Q: What does r2SCAN give for rocksalt-derived Mg₂NbN₃ (101̄) (C2/m, #12)?
A: The surface energy is 1.2 J/m².

Task: estimate the r2SCAN result for Ba2Ag(PO4)2 (P21/c).
Answer: shear modulus 23 GPa and Young's modulus 59 GPa

Task: estimate the r2SCAN result for Mg₃Mn₂N₄ (C2/c, #15).
Answer: net magnetic moment 0.0 μB per atom

Task: estimate the r2SCAN result for YFe₅ (I4mm, #107).
Answer: net magnetic moment 2.1 μB per atom

Q: What does HSE06 give for MgZr(BO3)2 (C2/c)?
A: The calculated band gap is 5.6 eV.

Q: What does r2SCAN give for Zr₃C (R3̄c, #167)?
A: The volume is 19 Å³ per atom.

Task: estimate the r²SCAN+rVV10 result for FeTe (I4̄m2, #119).
Answer: volume 28 Å³ per atom
In the lab, FeTe (P63/mmc) shows a volume of 17.67 Å³/atom (diffraction).

Task: estimate the r2SCAN result for the (101) surface of Mg3MoN4 (C2).
Answer: ionization potential 3.5 eV

Task: estimate the r2SCAN result for NbTcO4 (I41md).
Answer: largest altermagnetic splitting 0.44 eV, mean altermagnetic splitting 0.106 eV and lead of the best altermagnetic order over the best other 46.3 meV per magnetic atom

Task: estimate the r2SCAN result for ordered GaAs₀.₇₅P₀.₂₅ (I4̄2m, #121).
Answer: bulk modulus 76 GPa

Task: estimate the r2SCAN result for Sc₆MnNi (Aea2, #41).
Answer: volume 22 Å³ per atom

Task: estimate the r2SCAN result for Fe₃Ga₅O₁₂ (R3, #146).
Answer: volume 10 Å³ per atom

Q: What does r²SCAN+rVV10 give for Y₂MgS₄ (114) (I4̄m2, #119)?
A: The surface energy is 0.8 J/m².

Task: estimate the r2SCAN result for PdTaO₃(BO₃) (P3̄, #147).
Answer: net magnetic moment 0.0 μB per atom

Q: What does r2SCAN give for K₃TlSc₂S₆ (131) (C2/m, #12)?
A: The surface energy is 0.3 J/m².

Task: estimate the r²SCAN+rVV10 result for Ti₂O₃(SO₄) (C2, #5).
Answer: calculated band gap 2.5 eV

Task: estimate the r²SCAN+rVV10 result for Sr₂HgSn (P4/mmm, #123).
Answer: net magnetic moment 0.0 μB per atom

Task: estimate the r²SCAN+rVV10 result for CmPS3 (Pna21).
Answer: formation energy -1.2 eV per atom

Task: estimate the r2SCAN result for NiIr (011̄2) (R3̄m, #166).
Answer: surface energy 2.3 J/m²

Task: estimate the r2SCAN result for Mg₅SiP₂ (R3̄m, #166).
Answer: formation energy -0.5 eV per atom

Q: What does r²SCAN+rVV10 give for BeGe₂P₂ (P222, #16)?
A: The formation energy is -0.2 eV per atom.

Task: estimate the HSE06 result for Ga2SeS (R3m).
Answer: calculated band gap 2.2 eV

Q: What does r2SCAN give for SrCoSb₂S₅ (P2₁, #4)?
A: The calculated least direct gap is 1.25 eV.

Task: estimate the r²SCAN+rVV10 result for LaBiCdO₂F₄ (I4mm, #107).
Answer: net magnetic moment 0.0 μB per atom